crystal; symmetry; system; theory; remark; E_surf [J/m^2]; measured
InGa4Sb5; R3m; (11-20) surface, 6.7 Å film; SevenNet-l3i5 (machine-learned potential); -; 0.3; -
rock-salt TiN; Fm-3m; (001) surface, 10.5 Å film; GGA-PBEsol; -; 1.5; -
Si3CGe2; P3m1; (11-20) surface, 7.3 Å film; GGA-PBE; doubtful: it includes the strain energy of another functional's geometry; 0.6; -
Mn3Sn (0001) surface; P63/mmc; 4.2 Å film; MACE-MPA-0 (machine-learned potential); -; 1.1; -
alpha-WP2 (100) surface; -; 11.2 Å film; PET-OMAD-S (machine-learned potential); -; 1.7; -
InGaPSb; R3m; (11-20) surface, 6.3 Å film; GGA-PBEsol; -; 0.4; -
zinc-blende CdS; F-43m; (110) surface, 6.2 Å film; r²SCAN; -; 0.5; -
rutile SnO2; P42/mnm; (100) surface, 4.8 Å film; GGA-PBE; -; 1.1; -
fcc Tc (001) surface; -; 11.6 Å film; PBE+rVV10L; doubtful: it includes the strain energy of another functional's geometry; 3.4; -
GeSiO4 (110) surface; C2221; 10.2 Å film; SevenNet-l3i5 (machine-learned potential); -; 1.0; -
Pd6GeSi2; P-62m; (10-10) surface, 17.0 Å film; r²SCAN; -; 1.5; -
gupeiite (Fe3Si); -; (110) surface, 9.9 Å film; LDA; doubtful: it includes the strain energy of another functional's geometry; 2.9; -
alpha-SrSi2 (001) surface; -; 8.1 Å film; LDA; doubtful: it includes the strain energy of another functional's geometry; 1.0; -
Ta2BP (11-20) surface; R-3m; 6.7 Å film; SevenNet-0 (machine-learned potential); -; 2.4; -
Li3Sb (111) surface; Pm-3m; 4.7 Å film; LDA; -; 0.4; -
hcp Fe (10-11) surface; P63/mmc; 11.2 Å film; GGA-PBE; doubtful; 3.3; Fe (Im-3m): mean surface energy = 2.475 J/m² (extrapolated to 0 K, from the liquid's surface tension)